First-principles data

monoclinic NiPS3 (space group C2/m, No. 12) by r2SCAN+D3 => spin magnetic moment μ_S on the nickel atom 1.38 μB [experimental value: ordered moment = 1.05 μB (monoclinic layered honeycomb, for Ni, quoted from earlier experiment)]
trirutile-type NiTa2O6 by r2SCANh => spin magnetic moment μ_S on the nickel atom 1.71 μB [experimental value: ordered moment = 1.6 μB (for Ni, 1.5 K, neutron powder diffraction)]